Calculated properties

1. C1 Ge1 Sn2 (No. 160): DFT-PBE density 5.849 g/cm³, mean distance to the nearest neighbour 2.348 Å, lattice constant a 3.969 Å, lattice constant c 20.11 Å, mean distance from the Sn site to its first shell of neighbours 2.335 Å
2. In3P2As (P3m1), -1.5% biaxial strain in the (0001) plane: PBEsol+D3(BJ) (remark: doubtful: the gap is so narrow that the bands may be crossed or inverted) theoretical smallest direct gap 0.121 eV
3. MgFeO3 (R-3): DFT-PBEsol spin polarisation near the Fermi level -100 %, largest spin moment on one atom 1.704 μB
4. Zn7S4Se3 (R3m), +1.6% biaxial strain in the (0001) plane: mBJ theoretical band gap 2.92 eV
5. hexagonal diamond Si: PET-MAD-S 1.6 (machine-learned potential) volume 20.2 Å³ per atom; vs observed: Si (Fd-3m): volume 20.02 Å³/atom (300 K, diffraction)
6. TiO2(B): DFT-PBE volume 12.2 Å³ per atom; vs observed: TiO2 (P42/mnm): volume 10.40 Å³/atom (diffraction)
7. Bi1 S3 Sb1, 2D slab, biaxial strain ε_∥ = +1.5%: DFT-PBE electron effective mass 0.15 electron masses
8. B1 Ga1 P1 Sb1 (No. 156): DFT (LDA) volume 18.6 Å³ per atom
9. Al2 Hf1 O6 Sr1 (No. 155): DFT-r2SCAN volume 10.2 Å³ per atom
10. C3 Nb1 Si2 (No. 119): WC density of states within about 0.2 eV of the Fermi level 0.431 states/eV per atom
11. In1 Se3 Zr2 (No. 164): PET-OMat-S (machine-learned potential) formation energy -1.01 eV per atom
12. Ge1 O8 Sn1 Zr2 (No. 35): DFT-PBEsol (remark: without LO-TO splitting) highest zone-center phonon 767 cm⁻¹
13. CoPd (P3m1), -1% biaxial strain in the (11-20) plane: DFT-PBE strain normal to the (11-20) plane 1.063 %
14. wurtzite GaAs, (0001)-plane biaxial strain: -1.5%: PBEsol+D3 lowest optical phonon at the zone centre (negative if imaginary) 49.41 cm⁻¹
15. 2H-SiC, (0001)-plane biaxial strain: +1.5%, cell clamped out of plane: PBE0 theoretical smallest direct gap 5.553 eV; vs observed: unstrained SiC (3C, F-43m): smallest direct gap 6.0 eV (298 K)
16. Ag1 In1 Se4 Zn2 (No. 121): DFT-PBEsol formation energy -0.51 eV per atom
17. Hf1 Nb1 O8 Zr2 (No. 166), at 7.5 GPa: DFT-PBEsol (remark: doubtful) density of states within about 0.4 eV of the Fermi level 0.314 states/eV per atom
18. AgAl5Te8 (F-43m): PET-MAD-S 1.6 (machine-learned potential) volume 28.3 Å³ per atom
19. Au7 Rb4 Sn2 (No. 166), uniaxial [0001] strain of +1.5%: r²SCAN+D3(BJ) density of states within about 0.4 eV of the Fermi level 0.241 states/eV per atom
20. eta2-AlCu, uniaxial [001] strain of -1.2%: DFT-PBE density of states within about 0.2 eV of the Fermi level 0.193 states/eV per atom
21. Se2 Sn1 Zn1 (No. 6): HSE06@PBE theoretical band gap 0.59 eV
22. Mg1 S3 Se1 Zn3 (No. 160), uniaxial [1-100] strain of +1.5%: DFT-PBEsol mean transverse strain -0.456 %
23. N2 Sn1 Zn1 (No. 187), uniaxial [1-100] strain of +2%: PBEsol+D3(BJ) (remark: doubtful) density of states within about 0.2 eV of the Fermi level 0.109 states/eV per atom
24. Al2 Ga2 Sr1 (No. 164): PET-MAD-S 1.6 (machine-learned potential) (remark: without LO-TO splitting) highest zone-center phonon 263 cm⁻¹